DFT results

BaCaMnO4 [I4mm], on the lattice of BaSrMnO4 | mBJ | magnetic moment: 0.0 μ_B/atom
MnPt2Cd [P4/mmm, no. 123] | LDA | heat of formation: -0.3 eV atom⁻¹
Pt2Pd3Si4 [P3m1, no. 156], lattice fixed to that of Pt2Ni3Si4 | mBEEF | theoretical bandgap energy: 0.0 eV
SO2 [Aea2, no. 41], pressure: 2 GPa | r²SCAN+D3(BJ) | V/N: 15 Å³ per atom; vs measured: SO2 (Aea2) at ambient pressure: volume = 18.45 Å³/atom (143 K, diffraction)
Sc6C [P-31m, no. 162] | HSE06 | N(E) within ~0.2 eV of EF: 0.952 states/eV per atom | Voigt–Reuss–Hill shear modulus: 29.49 GPa | Young's modulus E in the Hill approximation: 76.09 GPa | elastic stiffness constant C11: 122.7 GPa | elastic stiffness constant C12: 46.97 GPa | elastic stiffness constant C13: 14.60 GPa
ScVTa2O8 [P2, no. 3], biaxially strained by +3% in the (001) plane | HSE06 | theoretical bandgap energy: 3.0 eV
Mg4ZrTaFe2Rh8 [I4/mmm] | PBEsol | maximum spin magnetic moment on a single atom: 3.177 μB
Fe2S2ClI [Pmm2, no. 25] | vdW-DF-C09 | N(E) within ~0.2 eV of EF: 1.417 states/eV per atom | electron spin polarization in an energy window around EF: -86.16 % | maximum spin magnetic moment on a single atom: 0.875 μB